{"formula": "AuIn2SnBi", "sg": "P3m1", "xc": "PET-OMat-S (machine-learned potential)", "volume [Å³/atom]": 28.5}
{"formula": "D019 WCo₃", "sg": "P6₃/mmc", "case": "(101̄0)-plane biaxial strain: +1.6%", "xc": "HSE06", "remark": "doubtful", "volume [Å³/atom]": 11.9, "lab value": "unstrained WCo3 (P63/mmc): volume 11.69 Å³/atom (diffraction)"}
{"formula": "XeC₂O₄F₂", "sg": "C2/m", "xc": "PET-MAD-S 1.6+D3(BJ) (machine-learned potential)", "volume [Å³/atom]": 16.7}
{"formula": "TbYIn2Al4", "sg": "P4/mmm", "xc": "MACE-MPA-0 (machine-learned potential)", "volume [Å³/atom]": 21.3}